crystal & symmetry & system & functional & remark & result & observed \\
\hline
F$_{7}$HMgSrZn$_{2}$ & #38 & - & mBEEF & - & m$_{h}$* (harmonic average over directions) 1.796 m₀ & - \\
ordered CdCl$_{1.5}$Br$_{0.5}$ & #25 & - & rVV10 & without LO-TO splitting & maximum zone-center phonon frequency (no LO-TO splitting) 231 1/cm & - \\
HfLa$_{2}$O$_{6}$Sr & #146 & - & MACE-MPA-0 (machine-learned potential) & without LO-TO splitting & maximum zone-center phonon frequency (no LO-TO splitting) 590 1/cm & - \\
Al$_{2}$CuIrW$_{2}$ & #22 & - & HSE06 & - & electronic density of states near the Fermi level (within about 0.2 eV) 0.280 states/eV per atom & - \\
N$_{2}$RuSr$_{2}$ & #139 & - & LDA & - & volume 18.0 Å^3/atom & - \\
AlCsH$_{6}$NaRb & #216 & - & r²SCAN & - & ρ$_{calc}$ 3.027 g/cm3; average nearest-neighbor distance 2.094 Å; lattice parameter a 8.444 Å; average distance from Rb to its 12 nearest neighbors 3.003 Å; average distance from Cs to its 12 nearest neighbors 3.003 Å & - \\
GaMgNi & #38 & - & PBEsol & - & formation energy per atom -0.25 eV atom⁻¹ & - \\
Pb2IrBiO6 & R-3 & - & HSE06 & - & electronic density of states near the Fermi level (within about 0.2 eV) 0.358 states/eV per atom & - \\
AlBiIn$_{3}$P$_{3}$ & #8 & - & PBEsol & - & G$_{H}$ 23.80 GPa; VRH Young's modulus 62.89 GPa; Poisson's ratio (Voigt–Reuss–Hill average) 0.321; longitudinal acoustic velocity (polycrystalline average) 4.148 km s⁻¹; S-wave velocity of the polycrystalline material 2.128 km s⁻¹; θ$_{D}$^el 237.7 K & - \\
B$_{8}$CaMgNb$_{2}$ & #71 & - & BEEF-vdW & - & electronic density of states near the Fermi level (within about 0.4 eV) 0.213 states/eV per atom & - \\
Sr5Al & R32 & - & PBEsol & - & volume 42.6 Å^3/atom & - \\
AsSiTe$_{2}$Zr$_{2}$ & #115 & +0.75% biaxial strain in the (001) plane & rVV10 & - & volume 24.2 Å^3/atom & - \\
CsI3 & R-3m & - & PBEsol & - & formation energy per atom -1.04 eV atom⁻¹ & CsI3 (orthorhombic, Pnma): formation enthalpy = -361 kJ/mol \\
F$_{6}$MgW & #225 & - & PET-MAD-S 1.6 (machine-learned potential) & - & B$_{0}$ 84 GPa & - \\
matlockite-type FIPb & - & - & vdW-DF3-opt1 & doubtful: it relaxed to a cell whose proportions differ from the given one's by over 8% & formation energy per atom -1.75 eV atom⁻¹ & - \\
Al$_{2}$InN$_{3}$ & #119 & at 10 GPa & r²SCAN & without LO-TO splitting & maximum zone-center phonon frequency (no LO-TO splitting) 780 1/cm & - \\
Bi$_{2}$Se$_{2}$Te & #71 & - & PBEsol & - & formation energy per atom -0.23 eV atom⁻¹ & Bi2Se2Te (R-3m): formation enthalpy = -128 kJ/mol \\
Ir$_{3}$Ru & #221 & - & LDA+SOC & doubtful & mean Fermi speed 5.907 10⁵ m/s & - \\
AuCu$_{4}$Li$_{5}$ & #65 & - & r²SCAN & - & volume 13.3 Å^3/atom & - \\
Hg2SnGeAs4 & I-4 & - & PBE0-1/3 & - & volume 26.4 Å^3/atom & - \\
YZr$_{3}$ & #187 & - & PBEsol & - & room-temperature resistivity 73.7 uOhm cm & - \\
Cl$_{6}$Na$_{2}$PbSr & #146 & - & PET-OMat-S (machine-learned potential) & - & G$_{H}$ 9.00 GPa; VRH Young's modulus 23.69 GPa; second-order elastic constant C$_{11}$ 33.56 GPa; second-order elastic constant C$_{12}$ 16.29 GPa; second-order elastic constant C$_{13}$ 16.26 GPa; second-order elastic constant C$_{33}$ 28.94 GPa & - \\
WMoSi2C4 & P3m1 & - & SevenNet-0 (machine-learned potential) & - & formation energy per atom 0.08 eV atom⁻¹ & - \\
ferroelectric LiNbO$_{3}$ & #161 & -0.5% biaxial strain in the (0001) plane & r²SCAN & - & strain perpendicular to the (0001) plane 0.287 % & - \\
GeTe$_{4}$Zn$_{2}$ & #121 & -0.75% uniaxial strain along [100] & r²SCAN & without LO-TO splitting & maximum zone-center phonon frequency (no LO-TO splitting) 224 1/cm & - \\
ordered Sn$_{0.5}$Ge$_{0.5}$S$_{0.25}$Se$_{0.75}$ & #6 & - & rev-vdW-DF2 & - & lowest optical phonon frequency at Γ (imaginary shown as negative) 27.35 1/cm & - \\
Al$_{5}$As$_{5}$GaP & #156 & -1.2% biaxial strain in the (0001) plane & GFN1-xTB (tight binding) & - & elastic strain energy 2.908 meV atom⁻¹; mean in-plane stress σ$_{∥}$ (positive = tensile) -1.810 GPa & - \\
CsBeBrCl2 & Cc & - & r²SCAN & - & average Cl nearest-neighbor distance 2.019 Å; average Br nearest-neighbor distance 2.166 Å & - \\
O$_{4}$ScV & #13 & at 12 GPa & PBEsol & - & calculated lowest direct bandgap 2.151 eV & O4ScV (I41/amd) at ambient pressure: optical gap = 3.49 eV (77 K, lowest band of the luminescence excitation spectrum) \\
FeIr$_{4}$ & #166 & - & PBEsol & - & B$_{0}$ 333 GPa & - \\
HfNa$_{2}$O$_{6}$Te & #148 & - & MACE-MPA-0 (machine-learned potential) & - & lowest optical phonon frequency at Γ (imaginary shown as negative) 65.31 1/cm & - \\
BiCsLi$_{2}$ & #59 & - & LDA & doubtful: it includes the strain energy of another functional's geometry & formation energy per atom -0.55 eV atom⁻¹ & - \\